When CaPbO3 [Pnma] is calculated with HSE06 hybrid DFT, the computed least direct gap is 1.71 eV and the computed band gap with spin-orbit coupling is 1.70 eV.
We ran r2SCAN meta-GGA on the calcium nickel silicide CaNiSi3 [Cmmm] and found that its energy of formation is -0.49 eV per atom.
When the yttrium thallium sulfide Y4TlS2 [Cmcm] is calculated with r2SCAN meta-GGA, the shear modulus is 40 GPa and the Young's modulus is 102 GPa.
We ran r2SCAN+rVV10 on Cu2Ga2TeSe3 [C2] and found that its density is 5.74 g/cm³, its energy above competing phases is 14 meV/atom and its cohesive energy is 3.59 eV/atom.
When AgCuHgSnS4 [I-4] is calculated with r2SCAN meta-GGA, the shear modulus is 19 GPa and the Young's modulus is 51 GPa.
When the zirconium nickel arsenide ZrNi4As2 [P42/mnm] is calculated with r2SCAN+rVV10, the shear modulus is 75 GPa and the Young's modulus is 199 GPa.
We ran r2SCAN+rVV10 on the USbAs (101) surface [P4/nmm] and found that its surface energy is 1.07 J/m².
When intermetallic Y3Rh5Ga2 [R-3m] is calculated with r2SCAN meta-GGA, the density is 8.73 g/cm³, the energy above competing phases is 2 meV/atom, the cohesive energy is 5.42 eV/atom and the states at Fermi level is 0.43 per eV per atom.
When the (103) surface of BaPt2SnSb [P21/m] is calculated with r2SCAN meta-GGA, the surface energy is 0.72 J/m².
When the dysprosium indium telluride Dy2InTe [Cmcm] is calculated with r2SCAN meta-GGA, the energy of the cheapest swap of two unlike atoms is 0.98 eV.
When the nickel gallium germanide Ni4Ga3Ge [R3] is calculated with r2SCAN meta-GGA, the root-mean-square Fermi velocity is 5.78 10⁵ m/s, the plasma frequency along a is 4.09 eV, the plasma frequency along b is 4.09 eV and the plasma frequency along c is 4.26 eV.
When intermetallic NbNi4Rh [Cm] is calculated with r2SCAN meta-GGA, the volume is 12.2 Å³ per atom.
We ran r2SCANh on Cd5Te4Se [P3m1] and found that its computed band gap is 1.28 eV. Measurements on Cd5Te4Se (alloy, F-43m) find a band gap of 1.43 eV (photoluminescence).
We ran r2SCAN meta-GGA on a (0001) slab of nickel tin oxide NiSnO3 [R-3] and found that its ionization potential is 5.64 eV.
We ran r2SCAN, against HSE06's band edges on Mn on Ga's site in Ga7BN8 [Cm] and found that its defect's donor level, below the conduction-band bottom is 2.23 eV, its defect's acceptor level, above the valence-band top is 2.07 eV and its defect's deepest level, from the nearer band edge is 1.32 eV.
When Cu3SbS4 [P-43m] is calculated with r2SCAN meta-GGA, the computed band gap is 0.00 eV. In experiments on Cu3SbS4 (famatinite, I-42m), the band gap is 0.74 eV (298 K).
We ran r2SCAN+rVV10 on infinite-layer CaCuO2 and found that its density is 4.89 g/cm³, its energy above competing phases is 8 meV/atom and its cohesive energy is 5.07 eV/atom.
We ran r2SCAN meta-GGA on Ca3Ga2Ge4O14 [C2] and found that its energy of formation is -2.35 eV per atom.
When the rubidium mercury tin selenide Rb2HgSnSe4 [I-42m] is calculated with a fit to the RPA's screening (on r2SCAN's bands), the inverse range of the screening is 1.18 Å⁻¹.
When the Bi6SbO12 (11-20) surface [R-3] is calculated with DFT (PBEsol), the work function is 4.67 eV.
When the hafnium silicide Hf5Si4 [P41212] is calculated with OFR2, the volume is 17.5 Å³ per atom.
When the CuIn2PSe2 (001) surface [I-4m2] is calculated with r2SCAN+rVV10, the semilocal electron affinity is 4.68 eV and the semilocal ionisation energy is 4.92 eV.
We ran r2SCAN meta-GGA on Cs8Cd8In7TiF48 [P-1] and found that its bulk modulus is 35 GPa.
We ran r2SCAN meta-GGA on a (101) slab of zirconium iron silicide ZrFeSi [Pnma] and found that its surface energy is 2.25 J/m².